DFT results

Calculations on Ag3Co (Pm-3m) with PBEsol yield a bulk modulus B_0 of 130 GPa.

With PBEsol, we obtain for F8GaNb (Cmmm) a volumetric mass density of 3.997 g/cm3, a mean nearest-neighbour distance of 1.850 Å, an a of 5.704 Å, a b-axis lattice constant of 8.100 Å, a c of 5.658 Å and an average distance from the Ga site to its 6 nearest neighbors of 1.970 Å.

Calculations on Br2NiO2Sr2 (I4/mmm) (ferromagnetic) with LDA (remark: doubtful: it includes the strain energy of another functional's geometry) yield a formation energy per atom of -2.5 eV atom⁻¹.

With PBEsol, we obtain for HgTi (P4/nmm) a formation energy per atom of -0.1 eV atom⁻¹.

With PBEsol+SOC, we obtain for WFe2Ni5 (I4/mmm) a theoretical band gap of 0.0 eV.

With HSE06+D3, we obtain for dry ice (carbon dioxide) a volume per atom of 15 Å³/atom. When it is measured, the volume is 14.82 Å³/atom (150 K, diffraction).

With PBEsol, we obtain for AuCo3InNi (P-6m2) a near-Fermi-level density of states (DOS, window half-width ≈ 0.2 eV) of 1.205 states/eV per atom, a spin polarisation in the vicinity of the Fermi level of -67.54 % and a largest atomic spin magnetic moment of 1.749 μ_B.

With HSE06, we obtain for As3Ga5In3P5 (Pmm2) a theoretical band gap of 1.4 eV.